Formula; Symmetry; Method; Mean atomic volume [Å^3/atom]; experiment
Ca3Al2Si3O12; Ia-3d; r2SCAN; 10.4; volume = 10.40 Å³/atom (273 K, diffraction)
AgFeF5; #15; r²SCAN+U; 14.1; -
Ba2Ti2Nb3O9; #123; r2SCAN; 12.9; -
MgAuP; #62; r2SCAN; 17.6; -
TcSBr; #119; r²SCAN+rVV10; 20.6; -
Ba2MnScO5; Pnma; r²SCAN+U; 14.9; -
Y2Ta3C5; #166; PBE; 12.8; -
Zr3RhIr2Al3; #189; r2SCAN; 17.3; -
Ti2Fe2Co5Al5; #166; r2SCAN; 11.7; -
vanadium(III) chloride (VCl3); #15; r²SCAN+U; 26.0; VCl3 (R-3): volume = 22.62 Å³/atom (diffraction)
PbSiSe3; P21/c; r²SCAN+rVV10; 27.9; -
barium sulfate (BaSO4); #225; HSE06; 17.8; BaSO4 (Pnma): volume = 14.44 Å³/atom (293 K, diffraction)